First-principles data

Compound, Symmetry, Case, Functional, Remark, Calculated direct band gap [eV], expt.
SnSi₅Ge₆, "Pm, monoclinic", -0.8% uniaxial strain along [100], HSE06@PBE, -, 0.842, -
NiPtK₄H₄, "P4/mmm, tetragonal", -1% uniaxial strain along [110], B3LYP, -, 1.467, -
BiSb3Se4Te2, Pm, -, HSE06@PBE, -, 0.589, -
MgGeN₂ (magnesium germanium nitride), "P3m1, trigonal", -, GGA-PBE, doubtful: the gap is so narrow that the bands may be crossed or inverted, 0.085, "MgGeN2 (Pna21): band gap = 4.28 eV (film, optical transmittance)"
WSnLi₂O₆, "R3, rhombohedral", -, GGA-PBEsol, -, 3.010, -
Hf2ZrTiO8, R3m, -, HSE, -, 3.655, -
ordered GeS₀.₅Se₀.₅, -, "free-standing 2D crystal, -2.4% biaxial strain in its plane", GGA-PBEsol, -, 1.307, -
2H-CuInO2, P63/mmc, -, GW (G0W0@PBE), -, 1.935, -
CuAu-ordered Ga₀.₅Al₀.₅As, "P4̄m2, tetragonal", -1.5% uniaxial strain along [100], PBE+D3(BJ), -, 1.187, -
SrGa₂Se₄ (strontium selenogallate), "Cccm, orthorhombic", +1.2% biaxial strain in the (010) plane, HSE06@PBE, -, 2.894, -
Zn₅CdO₆, "P3m1, trigonal", -, PBE0@PBE, -, 2.460, -
MgBeZn2S4, R3m, +2.4% uniaxial strain along [1-100], HSE, -, 3.886, -
MgAl2S4, Fd-3m, +1% biaxial strain in the (001) plane, HSE, -, 3.429, "unstrained MgAl2S4 (Pnma): band gap = 4.14 eV (single crystal, 300 K, optical energy gap)"
ordered AlIn₀.₅Ga₀.₅O₃, "R3, rhombohedral", at 2 GPa, HSE06@PBE, -, 5.174, -
YGaN₂, "P3m1, trigonal", -, LDA, -, 1.247, -
alpha-quartz silica, -, at 1.5 GPa, GW (G0W0@PBE), -, 9.267, "SiO2 (P42/mnm) at ambient pressure: optical gap = 8.75 eV (single crystal, 290 K, optical absorption threshold)"